Task: estimate the HISS result for alpha-Ti in P63/mmc (+1.2% biaxial strain in the (10-10) plane).
Answer: N(E) within ~0.2 eV of E_F 0.532 states/eV per atom, average Fermi velocity 4.414 10⁵ m/s, ΔE vs. the undeformed cell 3.549 meV per atom and mean in-plane normal stress in the tension-positive convention 2.985 GPa

Task: estimate the DFT (r2SCAN) result for Ca2PtCu3 in R-3m.
Answer: product of resistivity and electron mean free path along the c direction 17.18 10⁻¹⁶ Ω m²

Q: What does hybrid DFT (HSE06) give for lanthanum pyrosilicate in C2/m?
A: The calculated min. direct gap is 6.370 eV.

Task: estimate the AFQMC result for SrCaAuSb in F-43m.
Answer: cohesion energy 3.389 eV atom⁻¹

Task: estimate the DFT (r2SCAN) result for LaScNi4In2 in P-6m2 (lattice parameters set to LaYNi4In2 values).
Answer: ab-plane electron-phonon resistivity at 300 K 23.93 uOhm cm, ρ_c (phonon-limited, 300 K) 69.07 uOhm cm, dimensionless electron–phonon coupling λ_el-ph 0.430 and conduction-electron mean free path at 300 K 5.038 nm

Q: What does AM05 give for Zn5S2SeTe2 in R3m (uniaxial strain ε = +1% along [1-100])?
A: The calculated VBM–CBM gap is 0.47 eV.

Q: What does DFT (r2SCAN) give for TaNb3N4 in Cmm2?
A: The enthalpy of formation is -1.34 eV atom⁻¹.

Q: What does DFT-PBEsol give for MgSc2Sn in P4/mmm?
A: The ⟨ρλ⟩ (orientational average) is 15.01 10⁻¹⁶ Ω m², the ρλ perpendicular to the c-axis is 13.59 10⁻¹⁶ Ω m², the product of resistivity and electron mean free path along the c direction is 19.00 10⁻¹⁶ Ω m², the Poisson's ratio from the Hill-averaged bulk and shear moduli is 0.247, the speed of sound (longitudinal, polycrystalline) is 5.228 km s⁻¹ and the aggregate shear-wave velocity V_S is 3.028 km s⁻¹.

Q: What does TM give for MoNb in Fd-3m?
A: The mean atomic volume is 16.5 Å³ per atom.

Task: estimate the DFT (r2SCAN) result for NbW2S4 in C2/m.
Answer: N(E) within ~0.2 eV of E_F 0.397 states/eV per atom

Q: What does MS2 give for VGaF6 in R-3 (+1.5% biaxial strain parallel to (0001))?
A: The magnetic moment per atom is 0.25 Bohr magnetons per atom.

Task: estimate the hybrid DFT (HSE06) result for CoNi5 in P-62m (remark: doubtful: the run may have ended in a false, metastable or unconverged electronic or spin state).
Answer: enthalpy of formation 0.00 eV atom⁻¹

Q: What does PBEsol+D3 give for Cd2Mg3ZnTe6 in P1?
A: The calculated VBM–CBM gap is 1.70 eV.

Q: What does DFT-PBEsol give for Mg3SSe2 in Immm (at 10 GPa)?
A: The calculated min. direct gap is 2.186 eV.

Q: What does hybrid DFT (HSE06) give for InAl3Ga3P4Sb3 in Cm (-3% biaxial strain in the (001) plane)?
A: The mean atomic volume is 23.6 Å³ per atom.

Q: What does DFT-PBEsol give for C54 titanium digermanide in Fddd (+2% biaxial strain parallel to (100))?
A: The lowest optical phonon frequency at Γ (imaginary shown as negative) is 94.38 cm⁻¹.

Task: estimate the DFT-PBEsol result for aluminium nitride in R3m (remark: without LO-TO splitting).
Answer: top zone-centre optical mode 844 cm⁻¹
As measured, AlN (F-43m) has a highest zone-centre phonon of 646 cm⁻¹ (film, infrared spectroscopic ellipsometry).

Task: estimate the hybrid DFT (HSE06) result for VAu3 in P4/mmm (remark: not the ground state; doubtful).
Answer: elastic stiffness constant C13 142.9 GPa, elastic stiffness constant C33 200.2 GPa, elastic stiffness constant C44 54.72 GPa, Poisson's ratio from the Hill-averaged bulk and shear moduli 0.381, speed of sound (longitudinal, polycrystalline) 3.673 km s⁻¹ and aggregate shear-wave velocity V_S 1.611 km s⁻¹

Q: What does DFT-PBEsol give for Ba2MgF6 in I4/mmm (+0.75% biaxial strain parallel to (001))?
A: The lowest optical phonon frequency at Γ (imaginary shown as negative) is 71.14 cm⁻¹, the mean clamped-ion dielectric constant is 2.554, the orientationally averaged refractive index in the long-wavelength limit is 1.598 and the linear birefringence (e-ray index minus o-ray index) is -0.015.

Task: estimate the DFT (r2SCAN) result for K4Pt2SeS3 in C2 (remark: doubtful).
Answer: harmonic average of the effective mass of holes over crystal directions 1.582 m₀

Q: What does r2SCAN+SOC give for MgAgSn in P63/mmc (remark: doubtful: the cell is unstable against strain in DFT)?
A: The elastic stiffness constant C11 is 46.50 GPa, the elastic stiffness constant C12 is 93.83 GPa, the elastic stiffness constant C13 is 54.06 GPa, the elastic stiffness constant C33 is 69.53 GPa and the elastic stiffness constant C44 is 0.79 GPa.

Task: estimate the MACE-MPA-0 (machine-learned potential) result for Nb3VCN2 in Immm.
Answer: bulk modulus B_0 269 GPa

Task: estimate the DFT (r2SCAN) result for boron nitride in F-43m (+2.4% biaxial strain parallel to (110), zero out-of-plane strain).
Answer: ΔE vs. the undeformed cell 20.99 meV per atom and mean in-plane normal stress in the tension-positive convention 23.09 GPa

Q: What does DFT (LDA) give for Al2InGaAsSb3 in Amm2 (remark: without LO-TO splitting)?
A: The top zone-centre optical mode is 328 cm⁻¹.